Compound, Space group, System, Theory, Remark, Calculated band gap [eV], expt.
As2 Ba1 Hf1, R3̄m, -, OFR2, -, 0.00, -
Al2 In1 N3, P3̄m1, 1.5 GPa, r²SCAN, -, 3.25, -
Ag1 Rh3, Cmmm, in the unit cell of Pd₃Ag, N12, -, 0.00, -
Al2 Cu1 Li1 O4, R3̄m, 2/2 superlattice, SOGGA, -, 1.71, -
Br3 Ca1 I1 K2, Cm, -, PBEsol, -, 3.52, -
As2 Cd1 P2 Sn2 Zn1, C2, uniaxially strained by +1% along [001], PBEsol, doubtful: the gap is so narrow that the bands may be crossed or inverted, 0.07, -
Lu2Si2O7, C2/m, -3% biaxial strain in the (100) plane, r²SCAN, -, 5.16, "unstrained Lu2Si2O7 (C2/m): optical gap = 7.15 eV (10 K, exciton peak in synchrotron VUV luminescence excitation)"
Ag1 Li1 Rh4, Pmmm, -, HSE06, -, 0.00, -